{"compound": "GeZrO₄", "space_group": "#65", "system": "uniaxial [010] strain of +2%", "method": "PBE0@PBE", "theoretical smallest valence-to-conduction band gap at the same k-point [eV]": 3.979}
{"compound": "GeZnO2", "space_group": "Pmma", "method": "r2SCAN+rVV10", "theoretical smallest valence-to-conduction band gap at the same k-point [eV]": 0.321}
{"compound": "MgHf₂O₅", "space_group": "#63", "system": "uniaxial [001] strain of +0.75%", "method": "mBJ", "theoretical smallest valence-to-conduction band gap at the same k-point [eV]": 6.773}
{"compound": "willemite-II Si₃N₄", "space_group": "#220", "system": "pressurized to 5 GPa", "method": "GFN1-xTB (tight binding)", "theoretical smallest valence-to-conduction band gap at the same k-point [eV]": 4.948, "experiment": "Si3N4 (c (cubic), Fd-3m) at ambient pressure: band gap = 4.8 eV"}
{"compound": "AuBr", "space_group": "#141", "system": "pressurized to 4 GPa", "method": "DFT-HSE06", "theoretical smallest valence-to-conduction band gap at the same k-point [eV]": 1.537}
{"compound": "Rb4ZrSe4", "space_group": "P-43m", "system": "+1% biaxial strain in the (110) plane", "method": "DFT-PBE", "theoretical smallest valence-to-conduction band gap at the same k-point [eV]": 2.640}
{"compound": "YNbN₂S", "space_group": "#187", "system": "+1% uniaxial deformation along [0001], cell otherwise fixed", "method": "PBE0@PBE", "theoretical smallest valence-to-conduction band gap at the same k-point [eV]": 2.077}
{"compound": "Pb₂HfTiO₆", "space_group": "#107", "method": "DFT-PBEsol", "theoretical smallest valence-to-conduction band gap at the same k-point [eV]": 2.578}
{"compound": "Ca₂TiZrO₆", "space_group": "#123", "system": "pressurized to 2 GPa", "method": "DFT-HSE06", "theoretical smallest valence-to-conduction band gap at the same k-point [eV]": 4.051}
{"compound": "CdSnO₃", "space_group": "#155", "method": "DFT-HSE06", "theoretical smallest valence-to-conduction band gap at the same k-point [eV]": 2.169, "experiment": "CdSnO3 (Pnma): optical gap = 3.0 eV (at an unstated temperature)"}
{"compound": "TlAl2CP", "space_group": "P4mm", "method": "DFT-HSE06", "theoretical smallest valence-to-conduction band gap at the same k-point [eV]": 1.395}
{"compound": "antifluorite Na₂Se", "system": "uniaxial [001] strain of -2%", "method": "GW (G0W0@PBE)", "theoretical smallest valence-to-conduction band gap at the same k-point [eV]": 3.473}